The (110) surface of NbRu2Al (P4/mmm) (4.3 Å film) was studied in DFT (LDA), where its workfunction equals 4.79 eV.
Zn4Te2SeS (P-42m) was studied in PBE+D3, where its me* equals 0.11 m0.
Aluminum on the silicon site (AlSi) in YTiSi (P4/nmm) (12.5% Al) was studied in DFT-PBE, where its N(E) within ~0.4 eV of EF equals 1.111 states/eV per atom.
A neutral vacancy on the aluminum sublattice (VAl) in ordered Sc0.5Al0.5N (P4/mmm) (32-atom cell) was studied in DFT-PBEsol, where its largest atomic spin magnetic moment equals 0.075 μ_B.
A (111) film of Fe3Ga (about 8 Å thick, with Pt for the outermost Fe) was studied in DFT (LDA), where its workfunction equals 5.13 eV.
Silver on the magnesium site (AgMg) in C15 Mg2La (Fd-3m) (1 in 16) was studied in DFT-PBEsol, where its N(E) within ~0.4 eV of EF equals 0.975 states/eV per atom.
As measured, ZrCl4 (P2/c) has a density of 2.8 g/cm³ (specific gravity) and a = 6.361, b = 7.407, c = 6.256 Å (X-ray diffraction, on the paper's own axes). Within PBE+D3(BJ), ZrCl4 (P2/c) is found to have a calculated density of 2.783 g/cm3, a mean NN distance of 2.396 Å, a c-axis lattice parameter of 6.219 Å, an interaxial angle β in the conventional cell of 108.6 degrees and an average distance from Zr to its 6 nearest neighbors of 2.502 Å.
A neutral vacancy on the aluminum sublattice (VAl) (site 2 of 2) in InGaAl2O6 (R3) (40-atom cell) was studied in DFT-PBE, where its total magnetic moment per cell equals 3 μ_B and its largest atomic spin magnetic moment equals 0.457 μ_B.
Within DFT (LDA), a nanosheet of MoO3-II (P2_1/m) (2 layers) is found to have a cleavage energy Ecl of 0.48 J/m2.
Within DFT-r2SCAN, a neutral tellurium antisite on the hafnium site (TeHf) in a sheet of Hf2ZrS4Te2 (36-atom cell, from the pure elements) is found to have a ΔEf of 5.02 eV.
In experiments on PdSe2 (puckered pentagonal layered, Pbca), the work function is 4.88 eV (film, 20 layers, Kelvin probe force microscopy). The (100) surface of PdSe2 (Pa-3) (12.4 Å film) was studied in DFT-PBE, where its workfunction equals 4.86 eV.
Within BLYP, cubic Laves phase HfZn2 (remark: doubtful) is found to have a N(E) within ~0.4 eV of EF of 0.915 states/eV per atom.
A nanosheet of PdTa2S3Se3 (Cm) (1 layer) was studied in PBE+D3(BJ) (remark: doubtful), where its workfunction equals 5.32 eV.
Within DFT-PBE, a (010)-oriented surface of ordered Cd0.75Zn0.25O (C2/m) (4.9 Å film) is found to have a mean NN distance of 2.037 Å, a distance between the top and bottom atomic planes of the slab of 4.162 Å and a smallest interatomic separation of 1.846 Å.
Within SevenNet-l3i5 (machine-learned potential), Sr4Li4Al3Sn (P3m1) is found to have a volume per atom of 28.3 Å³/atom.
Cd2TiSnO6 (R3) was studied in DFT-r2SCAN, where its calculated width of the largest electronic gap close to EF equals 2.780 eV and its calculated HOMO-LUMO energy gap ΔEHL equals 2.780 eV.
The (11-20) surface of R8 Sn (R-3) (18.3 Å film, hydrogen-capped) was studied in DFT-r2SCAN, where its N(E) within ~0.2 eV of EF equals 0.043 states/eV per atom.
Within rVV10, a neutral Sb vacancy (next to 6 Se) in GeSb2Se2Te2 (R3m) (28-atom cell) is found to have an average nearest-neighbor outward relaxation at the defect site of 0.065 Å and a largest atomic shift in the host crystal of 0.392 Å.
Within DFT (LDA), a (110)-oriented surface of c-BN (7.7 Å film) (remark: doubtful: it includes the strain energy of another functional's geometry) is found to have an E_surf of 3.43 J/m2.
Cd3Hg3STe5 (Cm) was studied in DFT-HSE06, where its calculated width of the largest electronic gap close to EF equals 0.498 eV and its calculated HOMO-LUMO energy gap ΔEHL equals 0.498 eV.
A (10-10)-oriented surface of NaLaTe2 (R-3m) (7.9 Å film) was studied in vdW-DF-C09, where its calculated energy gap equals 1.57 eV.
A (001)-oriented surface of C54 TiSi2 (Fddd) (4.3 Å film) was studied in MS2 (remark: doubtful: it includes the strain energy of another functional's geometry), where its E_surf equals 2.02 J/m2.
Within SevenNet-0 (machine-learned potential), a neutral tantalum antisite on the niobium site (TaNb) in TaNbAsP (Imm2) (36-atom cell, from the pure elements) is found to have a ΔEf of 0.22 eV.
A (110)-oriented surface of RuNiSi2 (P4/mmm) (8.2 Å film) was studied in AM05 (remark: doubtful: it includes the strain energy of another functional's geometry), where its E_surf equals 1.48 J/m2.